orthorhombic NiGe (Pnma): calculated and measured properties

Melting point
- calculated, DFT (PBEsol): 1095 K
- expt.: 860 °C, or 1133 K
- expt.: 850 °C, or 1123 K

Volume
- calculated, HSE06 hybrid DFT: 13.17 Å³/atom
- calculated, DFT (PBEsol): 13.12 Å³/atom
- calculated, PET-OMAD-S (machine-learned potential): 13.1 Å³/atom
- calculated, r2SCAN-L: 13.56 Å³/atom
- calculated, HSE12s: 13.07 Å³/atom
- calculated, r2SCAN+SOC: 13.29 Å³/atom
- calculated, LAK: 13.92 Å³/atom
- calculated, SevenNet-l3i5 (machine-learned potential): 13.59 Å³/atom
- calculated, vdW-DF-cx: 13.4 Å³/atom
- calculated, DFT-LDA: 12.73 Å³/atom
- calculated, r2SCAN meta-GGA: 13.29 Å³/atom
- calculated, DFT (PBE): 13.74 Å³/atom
- calculated, AM05: 13.09 Å³/atom
- calculated, rev-vdW-DF2: 13.5 Å³/atom
- expt.: 13.40 Å³/atom (diffraction)